- Lu2Co3NiSi4 in C222: GGA-PBEsol (remark: doubtful) density of states within about 0.2 eV of the Fermi level 0.634 states/eV per atom
- Al2 In4 Sr3 in #12: optB86b-vdW density of states within about 0.2 eV of the Fermi level 0.399 states/eV per atom
- Nb1 S2 Se2 Sn1 in #164, (0001)-plane biaxial strain: -0.5%: HSE06+D3(BJ) density of states within about 0.2 eV of the Fermi level 0.271 states/eV per atom
- B3 In1 N2 P2 in #25, (010) biaxial strain, ε<sub>∥</sub> = +3%, ε<sub>⊥</sub> = 0: r²SCAN+rVV10 onset of strong absorption (10 per μm) 1.074 eV, reflectance at 589 nm 32.84 %, refractive index at 589 nm 2.998, extinction coefficient at 589 nm 1.368, refractive index at 193 nm 2.697, extinction coefficient at 193 nm 0.690
- Ba1 K1 Mo6 Se6 in #174, in the KBaMo<sub>6</sub>Te<sub>6</sub> lattice: HSE density of states within about 0.4 eV of the Fermi level 0.207 states/eV per atom
- S in I4/mmm, at 2 GPa: r²SCAN+D3(BJ) volume 20.7 Å³ per atom [measured: S (Fddd) at ambient pressure: volume = 25.32 Å³/atom (diffraction)]
- RbPbRhF6 in F-43m: GLLB-SC (remark: doubtful: the differences between the cells may be largely numerical noise or rounding) hole mass (harmonic mean over directions) 3.701 m_e
- Al1 Au2 Ga1 O4 in #166: GGA-PBEsol elastic constant C33 480.2 GPa, elastic constant C44 31.76 GPa, Poisson's ratio (Hill average) 0.338, longitudinal speed of sound in a polycrystal 5.212 km/s, transverse speed of sound in a polycrystal 2.576 km/s, elastic Debye temperature 381.4 K